According to PET-OMat-S (machine-learned potential), the ordered Cd0.2Zn0.8S0.4Te0.6 (010) surface (space group Cm, #8) (thickness t = 4.2 Å) has a surface energy of 0.18 J/m2.
At the r²SCAN level, the Hf_Sc defect in ScIn2N3 (space group P-3m1, #164) (substitution level 1/4) shows a lattice constant a of 3.270 Å, a lattice constant c of 7.987 Å, a mean distance from the doped site to its 6 nearest neighbours of 2.238 Å and a change in volume per atom of 1.058 %.
At the r²SCAN+SOC level, the B_C defect (next to 3 Hf and 3 Ta) in V2HfTa2C5 (space group R3m, #160) (substitution level 1/20) shows a density of states within about 0.4 eV of the Fermi level of 0.337 states/eV per atom.
At the GGA-PBEsol level, lonsdaleite (C) (space group P63/mmc) shows a volume of 5.6 Å³/atom. In experiments on it, the volume is 5.66 Å³/atom (diffraction).
According to MACE-MPA-0 (machine-learned potential), the Re_Mo defect in Ta3W3Mo (space group R3m, #160) (substitution level 1/4) has a substitution energy of -0.41 eV.
At the HSE level, ScRhAu2 (space group I-4m2) shows a density of states within about 0.2 eV of the Fermi level of 0.326 states/eV per atom and a mean Fermi velocity of 6.274 10⁵ m/s.
According to r²SCAN, the Mg_Fe defect in FeF3 (space group I41/amd, #141) (substitution level 1/8) (remark: doubtful: the moment doesn't fit the electron count, so bands are partly filled on this k-mesh) has a calculated widest gap near the Fermi level of 1.861 eV and a calculated gap between filled and empty levels of 0.000 eV.
According to BEEF-vdW, the Mg4LaIr2 (100) surface (space group P42/mnm, #136) (thickness t = 8.4 Å) (remark: doubtful: it includes the strain energy of another functional's geometry) has a surface energy of 1.26 J/m2.
According to SG4, Si6C5Ge (space group Pm) has a density of states within about 0.4 eV of the Fermi level of 0.088 states/eV per atom.
According to r²SCAN, the (100) surface of WGe2 (space group Pnma) (6.4 Å film) has a surface energy of 1.90 J/m2.
According to GGA-PBEsol, the H_i^× defect in Ti5Ru4Al (space group P4/mmm, #123) (vs. pure elements, 40 atoms/cell) has a formation energy of 0.20 eV.
At the HISS level, the (101) surface of FeAu4 (space group I4/mmm) (8.4 Å film) shows a density of states within about 0.2 eV of the Fermi level of 0.264 states/eV per atom, a spin polarisation near the Fermi level of -8.98 % and a largest spin moment on one atom of 3.550 μB.
According to MACE-MPA-0 (machine-learned potential), the Ta_V defect in Rb2VAs2 (space group Ibam, #72) (substitution level 1/6) has a substitution energy of -0.10 eV.
At the r²SCAN+SOC level, Cs2PdTe2 (space group Immm, #71) (remark: doubtful: it includes the strain energy of another functional's geometry) shows a formation energy of -0.97 eV/atom.
According to HSE, the (10-10) surface of MgCd2Se3 (space group P-3m1) (10.3 Å film) has a calculated band gap of 1.14 eV.
At the r²SCAN+D3(BJ)-ATM level, Zn substituting for Mg (site 3 of 3) in Mg5In (space group C2/m) (1 in 45) (remark: doubtful) shows a density of states within about 0.4 eV of the Fermi level of 0.354 states/eV per atom.
According to HSE, the Ni5Cu4 (001) surface (space group I4/mmm, #139) (thickness t = 5.2 Å) (remark: doubtful: it includes the strain energy of another functional's geometry) has a surface energy of 1.12 J/m2.
At the HSE level, Cs2YbCl4 (space group I4/mmm) shows a volume of 37.1 Å³/atom.
According to PBEsol0, N substituting for As in Al3PAsSb (space group C222) (12.5% N) has a calculated widest gap near the Fermi level of 2.058 eV and a calculated gap between filled and empty levels of 2.058 eV.
At the r²SCAN+rVV10 level, the V_Fe^× defect in Ba3CaFe2O9 (space group P-3m1, #164) (30-atom supercell) shows a net spin moment of the cell of 2 μB and a largest spin moment on one atom of 2.391 μB.
At the SevenNet-l3i5 (machine-learned potential) level, a neutral Mn-on-Rh antisite (next to 6 Ga and 2 Mn) in MnRh3Ga2 (space group P-3m1) (36-atom cell, from the pure elements) shows a formation energy of 0.75 eV.
According to r²SCAN+D3(BJ)-ATM, Au4In2SnSb (space group Pmm2, #25) has a density of states within about 0.4 eV of the Fermi level of 0.359 states/eV per atom.
At the LDA level, the V_Au^× defect in TiNi4Au (space group F-43m, #216) (vs. pure elements, 24 atoms/cell) (remark: doubtful: it includes the strain energy of another functional's geometry) shows a formation energy of 2.99 eV.
At the GGA-PBEsol level, a (100) thin film of AlB2P2As (approximately 9 Å thick, indexed in the ordered unit cell, with N on the outermost As sites) shows a density of states within about 0.2 eV of the Fermi level of 0.143 states/eV per atom.
According to r²SCAN-L, La7Pt28Al19Sn2 (space group P1) (far pair) has a density of states within about 0.4 eV of the Fermi level of 0.305 states/eV per atom.
At the r²SCAN+SOC level, the Zr2N (001) surface (space group I41/amd, #141) (thickness t = 9.5 Å) shows a surface energy of 1.82 J/m2.
At the GGA-PBEsol level, the Pb_Ag defect (site 3 of 4) in Ag7Al (space group Pmmm, #47) (substitution level 1/28) (remark: doubtful) shows a substitution energy of 0.62 eV.
According to PBEsol+DMFT, PdBi2MnO6 (space group R3) (remark: not the ground state) has a largest lasting moment of a d shell in the paramagnet of 3.004 μB and a largest instantaneous moment of a d shell of 3.190 μB.
According to r²SCAN, the FePd3Cu (100) surface (space group Cmcm, #63) (thickness t = 3.9 Å) has a magnetic moment of 0.92 μB/atom.
At the r²SCAN level, the P_S defect (site 2 of 3) in Hg2Zn4S3Se3 (space group P1, #1) (substitution level 1/6) shows a substitution energy of 1.84 eV.
At the GGA-PBEsol level, the (101) surface of BaLa4 (space group I4/mmm) (7.3 Å film) shows a surface energy of 0.76 J/m2.
At the HSE level, the Cu_Ag defect in SrAgO2 (space group P4/mmm, #123) (substitution level 1/8) (remark: doubtful: the cell isn't fully relaxed) shows a density of states within about 0.4 eV of the Fermi level of 0.083 states/eV per atom.